Simulation summary

InAu<sub>2</sub>Fe (Pmmm, no. 47), +1.5% uniaxial strain along [100] by PET-OMat-S (machine-learned potential) → energy relative to the unstrained cell 0.851 meV/atom, uniaxial stress, positive in tension 1.118 GPa
scheelite-type ZnSrF<sub>4</sub> by DFT (PBEsol) → calculated band gap 5.1 eV
GeTi2C2Sn (I-4m2), on the lattice of GeSi2C2Sn by HISS → density of states within about 0.2 eV of the Fermi level 0.089 states/eV per atom
scheelite-type LuVO4 (I41/a), -3.6% biaxial strain in the (110) plane by r2SCAN meta-GGA (remark: doubtful) → hole mass (harmonic mean over directions) 1.891 m_e
Pt2Ni2AgRu3 (I4mm) by HSE06 hybrid DFT → formation energy 0.3 eV/atom
PdY (Cmcm, no. 63), on the lattice of YCu by DFT (PBEsol) → density of states within about 0.2 eV of the Fermi level 0.654 states/eV per atom, mean Fermi velocity 4.876 10⁵ m/s, shear modulus (Hill average) 32.75 GPa, Young's modulus (Hill average) 89.37 GPa, Poisson's ratio (Hill average) 0.364, longitudinal speed of sound in a polycrystal 4.430 km/s
rock-salt NiO, spins alternating (001) planes by DFT-LDA (remark: doubtful: it includes the strain energy of another functional's geometry) → energy relative to the ferromagnetic start -19.33 meV per Ni atom
Cs2BaCd2Se4 (C2/m), on the lattice of Cs2BaCd2Te4 by PBEsol+D3(BJ) → calculated band gap 1.3 eV
Pt3Ni3Ge4 (Cm) by BLYP → density of states within about 0.2 eV of the Fermi level 0.436 states/eV per atom
Al<sub>4</sub>Ni<sub>5</sub>Mo (P4/mmm, no. 123), +0.5% biaxial strain in the (001) plane by HSE06 hybrid DFT → calculated band gap 0.0 eV
Ge<sub>3</sub>ZrO<sub>8</sub> (P-42m, no. 111) by HSE06 hybrid DFT → calculated smallest direct gap 3.527 eV
C<sub>2</sub>H<sub>4</sub>N<sub>2</sub>S<sub>2</sub> (P2<sub>1</sub>/c, no. 14) by CAM-B3LYP → calculated smallest direct gap 6.120 eV
ordered Cs<sub>0.4</sub>Na<sub>0.2</sub>Li<sub>0.4</sub>Br (P1, no. 1), +1.5% uniaxial strain along [100] by PBEsol+D3 (remark: doubtful: the cell's symmetry or starting geometry may have kept it from a lower structure) → calculated band gap 4.2 eV
R-phase TiNi (P-3, no. 147), +0.5% uniaxial strain along [0001] by EAM (force field) (remark: doubtful) → volume 14 Å³/atom; vs expt.: unstrained TiNi (P-3): volume 13.66 Å³/atom (diffraction)
WSrO<sub>4</sub> (I4<sub>1</sub>/amd, no. 141), on the lattice of BaWO4 by HSE06 hybrid DFT → bulk modulus 28 GPa; vs expt.: unstrained WSrO4 (I41/a): bulk modulus 64 GPa
Al<sub>2</sub>BaO<sub>4</sub> (P6<sub>3</sub>22, no. 182), -2.4% biaxial strain in the (0001) plane by optPBE-vdW → mean electron effective mass 0.45 m_e
TiC (P6<sub>3</sub>/mmc, no. 194), at 6 GPa by PBEsol+DMFT → largest lasting moment of a d shell in the paramagnet 0.051 μB, largest instantaneous moment of a d shell 1.467 μB, mass enhancement of the quasiparticles 1.054
Fe<sub>3</sub>PdPt (I4mm, no. 107) by HSE06 hybrid DFT (remark: doubtful: it includes the strain energy of another functional's geometry) → formation energy -0.2 eV/atom
Mo<sub>3</sub>GeSi<sub>5</sub> (I4mm, no. 107) by PBEsol+DMFT → calculated band gap 0.0 eV
NaBrF (I4/mmm, no. 139), on the lattice of NaClF by HSE06 hybrid DFT → calculated band gap 1.9 eV
ordered Cs<sub>0.5</sub>K<sub>0.5</sub>InPb (P4mm, no. 99) by PET-MAD-S 1.6 (machine-learned potential) → lowest optical phonon at the zone centre (negative if imaginary) 30.98 cm⁻¹
WTiO<sub>5</sub> (Cm, no. 8) by DFT (PBEsol) → volume 13 Å³/atom
WMn3Te8 (R-3m) by rev-vdW-DF2 → density of states within about 0.4 eV of the Fermi level 0.656 states/eV per atom, spin polarisation near the Fermi level -5.52 %, largest spin moment on one atom 2.997 μB
Li<sub>3</sub>PO<sub>4</sub> (I-42m, no. 121) by DFT (PBEsol) → shear modulus (Hill average) 44.22 GPa, Young's modulus (Hill average) 111.5 GPa, elastic constant C11 122.0 GPa, elastic constant C12 47.75 GPa, elastic constant C13 62.65 GPa